- orthorhombic Co3Ru3Ta2 in Pmmm: LAK volume per atom 14 Å3/atom
- hcp Pd in P6_3/mmc: GFN1-xTB (tight binding) volume per atom 16 Å3/atom; vs experiment: Pd (Fm-3m): volume = 14.71 Å³/atom (diffraction)
- CoAuAl3 in P3m1, -1% uniaxial strain along [0001]: EAM (force field) volume per atom 17 Å3/atom
- SnSi3O8 in C2/m: rigid-ion Morse (force field) volume per atom 9 Å3/atom